Q: What does r2SCAN meta-GGA give for CuSbTe2 [Pnma]?
A: The incompressibility is 35 GPa.

Task: estimate the r2SCAN+rVV10 result for Ba3Bi2O [Cmcm].
Answer: incompressibility 33 GPa

Task: estimate the r2SCAN meta-GGA result for ScAlGe [Cmcm].
Answer: incompressibility 96 GPa

Task: estimate the r2SCAN meta-GGA result for CaMgB4 [P6/mmm].
Answer: incompressibility 137 GPa

Q: What does r2SCAN meta-GGA give for Sc4Rh3Ir [P4/mmm]?
A: The incompressibility is 158 GPa.

Task: estimate the r2SCAN meta-GGA result for PdSi12As6 [R-3].
Answer: incompressibility 66 GPa

Task: estimate the DFT (PBEsol) result for K2LiAsO4 [P2_1/c].
Answer: incompressibility 32 GPa

Task: estimate the r2SCAN+rVV10 result for MgNb2O4 [R3m].
Answer: incompressibility 118 GPa

Task: estimate the r2SCAN meta-GGA result for demicheleite-(I) (BiSI) [Pnma].
Answer: incompressibility 15 GPa

Q: What does r2SCAN meta-GGA give for ScHfPt2SnBi [P-4m2]?
A: The incompressibility is 127 GPa.

Q: What does r2SCAN+rVV10 give for GeH [P-3m1]?
A: The incompressibility is 24 GPa.

Task: estimate the r2SCAN+rVV10 result for Rb2BaSnTe4 [P21212].
Answer: incompressibility 15 GPa

Task: estimate the r2SCAN+rVV10 result for Sr2TiTaO6 [Fm-3m].
Answer: incompressibility 193 GPa

Q: What does r2SCAN meta-GGA give for GdFeNi2 [R-3m]?
A: The incompressibility is 124 GPa.

Q: What does r2SCAN+rVV10 give for As2S3 [P2_1]?
A: The incompressibility is 15 GPa.
When As2S3 (monoclinic alpha (orpiment), P21/c) is measured, the bulk modulus is 13.3 GPa (300 K, high-pressure powder XRD).

Q: What does r2SCAN+rVV10 give for Ga4GeSiAs4 [Imm2]?
A: The incompressibility is 76 GPa.

Q: What does r2SCAN meta-GGA give for InI [Fm-3m]?
A: The incompressibility is 16 GPa.

Task: estimate the r2SCAN+rVV10 result for Sb2Te3 [P-3m1].
Answer: incompressibility 30 GPa
Experimentally, Sb2Te3 (R-3m) has a bulk modulus of 40 GPa (equation of state with B' = 4.0).

Task: estimate the r2SCAN+U+rVV10 result for O1-CoO2 [P-3m1].
Answer: incompressibility 78 GPa

Task: estimate the r2SCAN+rVV10 result for vacancy-ordered double perovskite Cs2TiCl6.
Answer: incompressibility 16 GPa

Task: estimate the r2SCAN+rVV10 result for Na2Ca5Si4S8 [P-3m1].
Answer: incompressibility 58 GPa

Q: What does r2SCAN+rVV10 give for CdZnSb4 [F222]?
A: The incompressibility is 40 GPa.

Task: estimate the r2SCAN+rVV10 result for Mg2SeS [P-4m2].
Answer: incompressibility 56 GPa

Task: estimate the r2SCAN+U result for Pr2Cu2O5 [Pbam].
Answer: incompressibility 125 GPa